Lattice constant a, by material and method

YbAu2In (Fm-3m)
- calculated, GGA-PBEsol: 6.829 Å
- experiment: 6.86 Å

Pd3TlH (Pm-3m)
- calculated, r²SCAN: 4.097 Å
- experiment: 4.063 Å (X-ray and neutron powder diffraction)

Ni2ZrSn (Fm-3m)
- calculated, r2SCAN+rVV10: 6.243 Å
- calculated, GGA-PBEsol: 6.228 Å
- calculated, PBE0: 6.253 Å
- calculated, r2SCAN+D3: 6.232 Å
- calculated, r²SCAN: 6.264 Å
- calculated, LDA: 6.17 Å
- calculated, HSE: 6.254 Å
- calculated, GGA-PBE: 6.315 Å
- experiment: 6.276 Å (diffraction)
- experiment: 6.27 Å (MnCu2Al type (Heusler), X-ray powder diffraction)

K2Zn(CN)4 (Fd-3m)
- calculated, GGA-PBEsol: 12.47 Å
- calculated, GGA-PBE: 12.69 Å
- calculated, r²SCAN: 12.51 Å
- calculated, HSE: 12.64 Å
- calculated, AM05: 12.65 Å
- calculated, vdW-DF2: 12.64 Å
- calculated, PBE0: 12.63 Å
- calculated, SCAN: 12.45 Å
- experiment: 12.57 Å (H1_1 (spinel type), diffraction)

U2Co2In (P4/mbm)
- calculated, r²SCAN: 7.386 Å
- calculated, GGA-PBEsol: 7.325 Å
- experiment: 7.361 Å (X-ray diffraction)

V3B2 (P4/mbm)
- calculated, GGA-PBE: 5.722 Å
- calculated, GGA-PBEsol: 5.676 Å
- calculated, r²SCAN: 5.706 Å
- experiment: 5.76 Å (D5a)
- experiment: 5.746 Å
- experiment: 5.745 Å (D5a, tetragonal)

LiSrAlF6 (P-31c)
- calculated, vdW-DF-cx: 5.118 Å
- calculated, PBE0: 5.094 Å
- calculated, r²SCAN: 5.059 Å
- calculated, revPBE+D3: 5.15 Å
- calculated, LDA: 4.968 Å
- calculated, BEEF-vdW: 5.194 Å
- calculated, HSE: 5.095 Å
- calculated, GGA-PBEsol: 5.079 Å
- experiment: 5.07 Å (single crystal)

Li2TeO4 (P4122)
- calculated, GGA-PBEsol: 6.053 Å
- experiment: 6.045 Å (diffraction)

Cs6OCl4 (R-3c)
- calculated, GGA-PBE: 13.58 Å
- calculated, GGA-PBEsol: 13.13 Å
- experiment: 13.247 Å (diffraction)

Ba2PdO2F2 (I4/mmm)
- calculated, r²SCAN: 4.158 Å
- experiment: 4.14 Å (diffraction)
- experiment: 4.14 Å (powder X-ray diffraction)

Nb2SB MAX phase
- calculated, GGA-PBEsol: 3.329 Å
- experiment: 3.335 Å (293 K, powder XRD)

K2Pb3C3O9F2 (P63/mmc)
- calculated, PBE+D3(BJ): 5.319 Å
- experiment: 5.299 Å (293 K, diffraction)

KVS2O8 (R-3)
- calculated, r²SCAN: 4.803 Å
- calculated, GGA-PBEsol: 4.792 Å
- experiment: 4.781 Å (single crystal, 143 K)

Ba3B2Ti3O12 (P-62m)
- calculated, r²SCAN: 8.799 Å
- experiment: 8.738 Å (diffraction)

H3Cu2O3Cl (R-3m)
- calculated, r²SCAN: 6.899 Å
- experiment: 6.827 Å (diffraction)

HfPo (P63/mmc)
- calculated, r²SCAN: 3.758 Å
- experiment: 4.058 Å (diffraction)